double perovskite IrNd$_2$LiO$_6$ by PBE => atomic volume 12.3 Å³ per atom [measured: volume 12.01 Å³/atom (diffraction)]
DyMg$_7$ intermetallic (Im-3m) by PBE => atomic volume 24.3 Å³ per atom
potassium silver sulfide (KAg$_3$S$_2$) (C2/m) by r²SCAN+rVV10 => atomic volume 21.6 Å³ per atom
VTa$_4$As$_3$P$_2$ (P6$_3$/mmc) by r2SCAN => atomic volume 16.5 Å³ per atom
lithium zinc chloride (LiZnCl$_3$) (Cmc2$_1$) by r²SCAN+rVV10 => atomic volume 21.3 Å³ per atom
cesium sodium ruthenium chloride (Cs$_2$NaRuCl$_6$) (P-3m1) by r2SCAN => atomic volume 29.7 Å³ per atom
CoNi$_2$ intermetallic (Immm) by r2SCAN => atomic volume 10.6 Å³ per atom
Eu$_2$Rb$_2$OTe$_2$ (I4/mmm) by HSE06 => atomic volume 34.0 Å³ per atom
barium cobalt phosphide (BaCo$_2$P$_4$) (I4/mmm) by r2SCAN => atomic volume 17.2 Å³ per atom
manganese ruthenium bromide (MnRuBr$_5$) (P1) by r²SCAN+U+rVV10 => atomic volume 26.7 Å³ per atom
osmium diselenide (Pa-3) by r2SCAN => atomic volume 17.8 Å³ per atom [measured: volume 17.52 Å³/atom (diffraction)]
titanium ruthenium beryllium germanide (Ti$_3$Ru$_3$BeGe$_2$) (P-62m) by r2SCAN => atomic volume 13.7 Å³ per atom
zirconium monotelluride (P6$_3$/mmc) by r2SCAN => atomic volume 24.2 Å³ per atom [measured: ZrTe (P-6m2): volume 23.68 Å³/atom (diffraction)]
cesium manganese tribromide (Pm-3m) by r²SCAN+U+rVV10 => atomic volume 31.1 Å³ per atom [measured: CsMnBr3 (P63/mmc): volume 32.76 Å³/atom (diffraction)]
dysprosium tungsten osmium boride (Dy$_2$WOsB$_4$) (Pmn2$_1$) by PBE => atomic volume 12.8 Å³ per atom
zirconium cobalt hydride (Cmcm), without spin polarization by PBE => atomic volume 7.9 Å³ per atom
hafnium bismuth sulfide (Hf$_2$BiS) (P-3m1) by r²SCAN+rVV10 => atomic volume 21.9 Å³ per atom
gadolinium cuprate (I4/mmm) by r2SCAN => atomic volume 12.8 Å³ per atom [measured: volume 12.75 Å³/atom (diffraction)]
cesium rhodium zinc phosphide (CsRh$_4$Zn$_2$P$_2$) (P4/mmm) by r2SCAN => atomic volume 18.6 Å³ per atom
lanthanum bismuth selenide (La$_3$BiSe$_3$) (P4/nmm) by r²SCAN+rVV10 => atomic volume 28.9 Å³ per atom
GdIr5 (P6/mmm) by r2SCAN => atomic volume 17.3 Å³ per atom
rubidium lithium bismuth bromide (Rb$_2$LiBiBr$_6$) (Fm-3m) by r²SCAN+rVV10 => atomic volume 33.1 Å³ per atom
ordered Mg$_{1.5}$Zn$_{1.5}$Mn (Pn-3m) by r2SCAN => atomic volume 16.3 Å³ per atom
mercury hafnium fluoride (HgHfF$_6$) (R-3) by HSE06 => atomic volume 19.8 Å³ per atom